DFT results

Q: What does GAM give for Rh3Ir (Pm-3m) (-1.5% uniaxial strain along [001])?
A: The lowest zone-center optical phonon frequency (negative if imaginary) is 168.2 cm-1.

Q: What does LDA give for AsCHf2 (P6_3/mmc, no. 194)?
A: The electronic DOS in a window of about ±0.2 eV centered on the Fermi energy is 0.591 states/eV per atom.

Q: What does GLLB-SC give for BaSrTe2 (R3m, no. 160)?
A: The calculated band gap is 3.49 eV.

Task: estimate the MACE-MPA-0+D3(BJ) (machine-learned potential) result for AlNbO4 (Cmmm, no. 65).
Answer: formation energy from the elements -2.90 eV per atom

Task: estimate the r²SCAN result for chalcopyrite AgAlS2.
Answer: V/N 21.2 Å³ per atom
Measurements on it find a volume of 20.80 Å³/atom (diffraction).

Task: estimate the GGA-PBEsol result for Pt3Pd (Cmmm).
Answer: V/N 14.9 Å³ per atom

Q: What does GGA-PBEsol give for AsKP2Zn4 (P4/mmm, no. 123) (keeping the RbZn4P2As lattice) (remark: without LO-TO splitting)?
A: The top zone-centre optical mode is 307 cm-1.

Task: estimate the HSE06 result for AlAs2B (Pmm2, no. 25) (+1.5% (001) biaxial strain) (remark: without LO-TO splitting).
Answer: top zone-centre optical mode 633 cm-1

Task: estimate the HSE06 result for Au2Sb (Fm-3m, no. 225).
Answer: formation energy from the elements 0.09 eV per atom

Q: What does GGA-PBEsol give for AlCdLaY (F-43m, no. 216) (keeping the MgLaYAl lattice)?
A: The lowest zone-center optical phonon frequency (negative if imaginary) is 99.60 cm-1.

Q: What does HSE06 give for CsKNaSb (P-3m1, no. 164) (-1.5% uniaxial deformation along [11-20])?
A: The lowest zone-center optical phonon frequency (negative if imaginary) is 34.01 cm-1.

Q: What does GGA-PBEsol give for Al3InP2AsSb (P1) (remark: doubtful)?
A: The average ε∞ is 10.57 and the mean long-wavelength refractive index is 3.251.